At the r²SCAN level, Ru2Ni in P-3m1, #164 shows an average volume per atom of 12.7 Å3/atom.

According to PBEsol, Ga7N2P2As3 in R3m (+1.5% biaxial strain in the (0001) plane, other dimensions held) has an energy difference ΔE with respect to the unstrained lattice of 5.057 meV per atom and an avg. in-plane stress (+ = tension) of 2.802 GPa.

At the PBEsol level, SiO2 in C2221 (at 6 GPa) shows a bulk modulus B_0 of 48 GPa. When SiO2 (amorphous, fused silica) at ambient pressure is measured, the bulk modulus is 36.6 GPa.

At the HISS level, MnCo2Pt in P4/mmm shows a near-Fermi-level density of states (DOS, window half-width ≈ 0.2 eV) of 0.266 states/eV per atom, an electron spin polarization in an energy window around E_F of -45.70 %, an elastic stiffness c11 of 141.9 GPa, an elastic stiffness c12 of 239.8 GPa, an elastic stiffness c13 of 171.0 GPa and an elastic stiffness c33 of 201.7 GPa.

At the HSE06 level, MnPdCuGe2 in I-4m2 shows a theoretical E_gap of 0.00 eV.

At the HSE06 level, Mo2SnP in Pmn21, #31 (lattice parameters set to Mo2AsP values) shows a near-Fermi-level density of states (DOS, window half-width ≈ 0.2 eV) of 0.424 states/eV per atom.

According to SOGGA, Sn5GeSi3C in Cm, #8 has a near-Fermi-level density of states (DOS, window half-width ≈ 0.2 eV) of 0.069 states/eV per atom.

At the LDA level, CsPbO6I in P312 (at 5 GPa) shows an average high-frequency dielectric constant of 3.508 and a direction-averaged n(0) of 1.873.

At the rSCAN level, ordered Zr0.5Ti1.5N in Amm2, #38 (remark: doubtful: it includes the strain energy of another functional's geometry) shows an excess enthalpy over a mechanical mixture of Pnnm Zr2N and Pnnm Ti2N of 40.28 meV per atom.

According to r²SCAN, BaCaGe2O6 in Fm-3m, #225 (lattice parameters set to BaSrGe2O6 values) has a mean nearest-neighbour (NN) spacing of 2.091 Å and a mean distance between the calcium site and the 12 closest atoms of 2.731 Å.

According to PBEsol, BaSeBr in Immm, #71 (uniaxial [010] strain of -4.5%) has an energy difference ΔE with respect to the unstrained lattice of 4.537 meV per atom and a tension-positive uniaxial stress of -0.932 GPa.

According to BEEF-vdW, ordered Sn0.1Ge0.3Si0.6 in Imm2, #44 has a v_t (polycrystal) of 3.763 km s⁻¹ and a Debye temperature derived from elastic moduli of 436.8 K.

According to LDA, Au3Cu in P4/mmm, #123 (remark: doubtful) has a Fermi velocity averaged over the Fermi surface of 9.907 10⁵ m/s.

According to TASK, RbLiZnSe2 in I-4m2, #119 has a CBM effective mass of 0.29 mₑ.

At the rVV10 level, Zn2P2Se5S in P1, #1 shows an enthalpy of formation of -0.30 eV per atom.

According to r²SCAN, CaSc2Te3 in P-3m1, #164 (lattice parameters set to CaY2Te3 values) has a ρλ along the c-axis of 247.7 10⁻¹⁶ Ω m².

According to r2SCAN+SOC, SrLa in P-3m1 has a theoretical E_gap of 0.00 eV.

At the PBEsol level, Ga6AsSb5 in Pmm2, #25 shows a bulk modulus B_0 of 53 GPa.

According to r2SCAN+D3(BJ), Rh2PdSn in I4/mmm, #139 has a product of resistivity and electron mean free path in the ab plane of 8.456 10⁻¹⁶ Ω m² and a ρλ along the c-axis of 7.477 10⁻¹⁶ Ω m².

At the HSE06 level, α-Ga2O3 (-3.6% (10-10) biaxial strain, out-of-plane dimension fixed) shows a theoretical E_g^dir of 5.681 eV. Experimentally, unstrained Ga2O3 (α (corundum), R-3c) has a smallest direct gap of 5.3 eV.

At the r2SCAN+rVV10 level, LaPb2 in I41/amd, #141 shows an average volume per atom of 33.2 Å3/atom.

According to PET-OMat-S (machine-learned potential), ZrPtGeSi in Pmn21 has an average volume per atom of 17.4 Å3/atom.

At the HSE06 level, FePdNi in I4mm, #107 (remark: without LO-TO splitting) shows a highest Γ-point phonon frequency of 250 cm⁻¹.

At the r²SCAN level, NbPdGe in P63mc (on the lattice of HfPdGe) shows a ρλ along the c-axis of 11.97 10⁻¹⁶ Ω m².

At the GAM level, Be2CdZnO4 in P3m1, #156 shows a theoretical E_g^dir of 0.906 eV.

According to LMBJ, Mg2AgInTe4 in I-42m has a CBM effective mass of 0.22 mₑ.

At the r²SCAN level, RbLiGeF6 in P312, #149 shows a minimum optical phonon frequency ω_min at the Γ point (imaginary modes negative) of 66.16 cm⁻¹, an average high-frequency dielectric constant of 1.866, a direction-averaged n(0) of 1.366 and a signed birefringence (n_ε − n_ω) of -0.003.

At the PBEsol level, ordered In0.8Ga0.2As in Imm2, #44 (remark: without LO-TO splitting) shows a highest Γ-point phonon frequency of 242 cm⁻¹. Experiment gives In0.8Ga0.2As (alloy, F-43m) a highest zone-centre phonon of 250 cm⁻¹ (far-infrared reflectivity).

At the PET-OMAD-S (machine-learned potential) level, Ti5Nb3 in P4/mmm shows a bulk modulus B_0 of 114 GPa.

At the vdW-DF3-opt1 level, YCdInO4 in R3m, #160 shows an average volume per atom of 15.1 Å3/atom.

At the mBJ level, CaMgAsH in P4/nmm, #129 shows a CBM effective mass of 0.44 mₑ.

At the PBEsol level, Y2ZrScP2 in Immm, #71 (biaxially strained by -0.8% in the (001) plane) (remark: without LO-TO splitting) shows a highest Γ-point phonon frequency of 283 cm⁻¹.